Calculated properties

With DFT (r2SCAN), we obtain for Ge4SSe3 (Pm, No. 6) (+3.6% uniaxial deformation along [100]) a theoretical minimum direct band gap of 1.440 eV.

With PBE0, we obtain for Sb2SSeTe (R3m, No. 160) (under biaxial strain of -1.5% in the (0001) plane) (remark: doubtful: the step to a band edge, which was taken from another method's bands, may not hold here) a theoretical minimum direct band gap of 0.905 eV.

Calculations on ZrSi3O8 (C2/m, No. 12) with WC yield a theoretical minimum direct band gap of 3.047 eV.

With WC, we obtain for LaLuAl2O6 (I-42m) a theoretical minimum direct band gap of 3.841 eV.

With PBE0, we obtain for SiGe (P63mc) a theoretical minimum direct band gap of 1.672 eV.

Calculations on the hafnium zirconium oxide HfZrO4 (Pc, No. 7) with WC yield a theoretical minimum direct band gap of 4.106 eV.

With DFT (r2SCAN), we obtain for α-GeTe (R3m, No. 160) (under biaxial strain of -0.8% in the (11-20) plane) a theoretical minimum direct band gap of 0.768 eV.

Calculations on InPS4 (I-4, No. 82) (+1.5% uniaxial deformation along [001]) with DFT (r2SCAN) yield a theoretical minimum direct band gap of 2.937 eV. Measurements on unstrained InPS4 (I-4) find a band gap of 3.44 eV.

Calculations on alpha-quartz SiO2 (P3221) with HSE06@PBE yield a theoretical minimum direct band gap of 8.025 eV. In the lab, SiO2 (P42/mnm) shows an optical gap of 8.75 eV (single crystal, 290 K, optical absorption threshold).

Calculations on Al4P3As (Pm) with HSE06@PBE yield a theoretical minimum direct band gap of 2.549 eV.

With HSE06@PBE, we obtain for the magnesium zinc oxide Mg3ZnO4 (Pm-3m, No. 221) (under +3.6% shear between [001] and [110]) a theoretical minimum direct band gap of 4.731 eV.

Calculations on the indium gallium selenide In2GaSe3 (C2/m, No. 12) with HSE06@PBE yield a theoretical minimum direct band gap of 1.661 eV.

With hybrid DFT (HSE06), we obtain for the hafnium nickel silicide HfNiSi (F-43m, No. 216) a theoretical minimum direct band gap of 1.617 eV.

With DFT (r2SCAN), we obtain for Ba2HfZrO6 (Fm-3m) a theoretical minimum direct band gap of 3.974 eV.

Calculations on the gallium aluminum arsenide Ga2Al3As5 (R3m, No. 160) with r2SCAN+D3(BJ) yield a theoretical minimum direct band gap of 1.565 eV.

Calculations on Hf2TiSnS8 (Cm) (-3% biaxial strain in the (100) plane) with PBE+D3(BJ) yield a theoretical minimum direct band gap of 0.497 eV.